With HSE06 hybrid DFT, we obtain for orthorhombic iron monoboride (space group Cmcm, #63) (+2.4% (001) biaxial strain) (remark: doubtful: the cells may be in different spin or electronic states, so their differences needn't come from the stated change; without LO-TO splitting) a highest zone-center phonon frequency of 915 cm-1.

Calculations on orthorhombic Ti3Ir2NiInAl2 (space group Amm2, #38) with SevenNet-l3i5 (machine-learned potential) (remark: without LO-TO splitting) yield a highest zone-center phonon frequency of 345 cm-1.

With HSE06 hybrid DFT, we obtain for CoB (space group Cmcm) (+2.25% shear strain between [010] and [100]) (remark: without LO-TO splitting) a highest zone-center phonon frequency of 727 cm-1.

With MACE-MPA-0 (machine-learned potential), we obtain for hexagonal aluminum antimonide (space group P6_3/mmc, #194) (+2% (0001) biaxial strain) (remark: without LO-TO splitting) a highest zone-center phonon frequency of 223 cm-1. Experimentally, unstrained AlSb (F-43m) has a highest zone-centre phonon of 319 cm⁻¹ (infrared reststrahlen reflectivity).